Simulation summary

Si2N2O (Imm2) / GGA-PBEsol (remark: doubtful) / directionally averaged hole effective mass (harmonic mean): 2.266 m₀
ordered Ga2S1.5Te1.5 (No. 71) / r²SCAN / calculated bandgap energy: 0.00 eV
hafnium tungsten oxide HfWO5 (No. 31) / HSE06@PBE / calculated direct gap E_g,dir: 2.500 eV
titanium tin telluride TiSnTe4 (No. 10), uniaxial strain ∥ [010]: +1% / LDA (VWN) / electronic DOS in a window of about ±0.2 eV centered on the Fermi energy: 0.561 states/eV per atom
ordered Si1.5Ge0.5C (No. 156), at 5 GPa / GGA-PBEsol / volume change: -3.348 %
CdSiSe2 (No. 187) / rev-vdW-DF2 / ΔH_f: -0.03 eV atom⁻¹
ordered In0.5Ga0.5N (No. 156), ε_biax = -1% in the (0001) plane / GGA-PBE / frequency of the lowest Γ-point optical mode (negative values denote imaginary frequencies): 102.9 1/cm
intermetallic Li2Ba2Cd3Sn3 (No. 8), ε_biax = -0.75% in the (100) plane / GGA-PBEsol (remark: doubtful: the k-mesh, or the interpolation on it, may be too coarse) / average volume per atom: 26.7 Å³/atom
cubic antiperovskite Ca3NBi / MACE-MPA-0 (machine-learned potential) / average volume per atom: 23.8 Å³/atom; vs measured: volume = 23.36 Å³/atom (diffraction)
Sb3AgSn (No. 8) / GGA-PBE (remark: without LO-TO splitting) / ω_max(Γ): 123 1/cm
CaMgNH (No. 5) / PET-OMat-S (machine-learned potential) / ΔH_f: -0.70 eV atom⁻¹
Co2NI (P3m1) / PET-OMat-S (machine-learned potential) / frequency of the lowest Γ-point optical mode (negative values denote imaginary frequencies): 95.07 1/cm
yttrium niobate (YNbO4) (No. 115), at 4 GPa / rVV10 (remark: doubtful) / directionally averaged hole effective mass (harmonic mean): 1.385 m₀
ordered CdTe0.75Se0.25, two-dimensional (2D) nanosheet / DFT-LDA / work function: 5.04 eV
tin copper oxide SnCuO2 (No. 99) / r2SCAN+D3(BJ) (remark: doubtful) / electronic DOS in a window of about ±0.2 eV centered on the Fermi energy: 0.292 states/eV per atom
zinc tantalum oxide Zn4Ta2O9 (No. 165) / HSE06@PBE / calculated bandgap energy: 5.03 eV
Ca4P2O (I4/mmm), +1.5% biaxial strain in the (110) plane / DFT-LDA (remark: doubtful) / ε_s: 32.3
SnGe2S3 (Immm) / PET-MAD-S 1.6 (machine-learned potential) / average volume per atom: 21.6 Å³/atom
lead hafnium ruthenium oxide Pb2HfRuO6 (No. 123), at 9 GPa / HSE (remark: doubtful: the cells may be in different spin or electronic states, so their differences needn't come from the stated change) / net spin moment: 0.20 μ_B/atom
Hg2ZnS2Se (No. 119) / PET-OMAD-S (machine-learned potential) / G_VRH: 17.25 GPa / polycrystalline Young's modulus (Hill): 47.23 GPa / C11: 90.86 GPa / C12: 35.07 GPa / C13: 53.40 GPa / C33: 77.42 GPa
1T-TaSe2 (P-3m1), -1% biaxial strain in the (0001) plane / optB88-vdW / electronic DOS in a window of about ±0.2 eV centered on the Fermi energy: 0.555 states/eV per atom / Fermi velocity averaged over the Fermi surface: 4.861 10⁵ m/s / E_strained − E_unstrained: 1.791 meV per atom / average in-plane stress (σ_xx + σ_yy)/2 (tensile > 0): -1.467 GPa
TiV2Si6 (C222) / PET-OMAD-S (machine-learned potential) (remark: without LO-TO splitting) / ω_max(Γ): 415 1/cm
lanthanum gallium nitride LaGa2N3 (No. 164) / GGA-PBEsol / ΔH_f: -0.33 eV atom⁻¹
intermetallic TiMo (No. 65), applied [100]–[010] shear of +2.4% / AM05 / frequency of the lowest Γ-point optical mode (negative values denote imaginary frequencies): 177.4 1/cm